[r2SCAN+SOC] tetragonal Ti₄TaC₅ [#87]: cell volume per atom = 10.3 Å³/atom
[SevenNet-0+D3(BJ) (machine-learned potential)] orthorhombic HoSCl [#59], under uniaxial strain of +0.75% in the [001] direction: cell volume per atom = 25.6 Å³/atom
[DFT-LDA] rhombohedral PtIn₂GeO₆ [#146], under uniaxial strain of +2.4% in the [0001] direction: cell volume per atom = 11.6 Å³/atom
[r2SCAN+D3(BJ)] trigonal Ga₆TeSe₂S₃ [#156]: cell volume per atom = 23.9 Å³/atom
[MACE-MPA-0 (machine-learned potential)] hexagonal monostrontium ruthenate [#186], pressurized to 10 GPa (remark: doubtful): cell volume per atom = 12.5 Å³/atom; vs expt.: SrRuO3 (Pnma) at ambient pressure: volume 12.08 Å³/atom (diffraction)
[r2SCAN meta-GGA] YTiF6 [Fm-3m]: cell volume per atom = 17.8 Å³/atom
[MACE-MPA-0 (machine-learned potential)] tetragonal MoCu₄ [#87]: cell volume per atom = 12.8 Å³/atom
[DFT (PBEsol)] tetragonal YFe₂GeP [#107]: cell volume per atom = 14.4 Å³/atom
[DFT (PBEsol)] tetragonal Ta₄AlW₅ [#123]: cell volume per atom = 16.3 Å³/atom
[PET-OMat-S (machine-learned potential)] rhombohedral MgHg₂Zn₂Se₅ [#160]: cell volume per atom = 27.1 Å³/atom
[DFT (PBEsol)] rhombohedral In₆C₃N₂ [#166]: cell volume per atom = 16.4 Å³/atom
[DFT-LDA] Nb2Co4Pt3 [P-3m1] (remark: doubtful): cell volume per atom = 13.0 Å³/atom